DFT results

Q: What does DFT (PBEsol) give for RhCo4 [I4/m]?
A: The largest spin moment on one atom is 1.703 μB.

Experimentally, CoSO4 (Cmcm) has an ordered moment of 3.3 μB (α, for Co, 4.2 K).
Task: estimate the DFT (PBE) result for CoSO4 [Cmcm].
Answer: largest spin moment on one atom 2.488 μB

Task: estimate the B3LYP result for the neutral Va_Ge defect (site 1 of 3) in Sn5SiGe6 [P31m] (36-atom cell).
Answer: largest spin moment on one atom 0.000 μB

Task: estimate the DFT-LDA result for TiPS3 [R-3] (remark: doubtful).
Answer: largest spin moment on one atom 0.000 μB

Task: estimate the DFT (PBE) result for the (100) face of CrTaO4 [Cmmm] (6.5 Å film).
Answer: largest spin moment on one atom 2.588 μB

Experiment gives CuC2N2S2 (P-1) an ordered moment of 0.3 μB (triclinic chain structure, for Cu, 1.4 K, powder neutron diffraction).
Q: What does PBE+D3(BJ) give for CuC2N2S2 [P-1] (remark: not the ground state)?
A: The largest spin moment on one atom is 0.441 μB.

Q: What does optB88-vdW give for MgVCrO4 [Imma]?
A: The largest spin moment on one atom is 2.637 μB.

Task: estimate the DFT (PBE) result for FeSbO4 [F222].
Answer: largest spin moment on one atom 3.597 μB

Q: What does DFT (PBE) give for W substituting for Ta in Li2TaNbO6 [Amm2] (1 in 4) (remark: doubtful)?
A: The largest spin moment on one atom is 0.619 μB.

Q: What does DFT (PBEsol) give for Y4Sc4Si4O19F [P1]?
A: The largest spin moment on one atom is 0.198 μB.

Task: estimate the r²SCAN+rVV10 result for Mg3MnO4 [C2/m].
Answer: largest spin moment on one atom 4.157 μB

Q: What does DFT (PBE) give for the neutral Va_Ga defect (site 3 of 3) in ScGa3Al2N6 [Cm] (36-atom cell)?
A: The largest spin moment on one atom is 0.457 μB.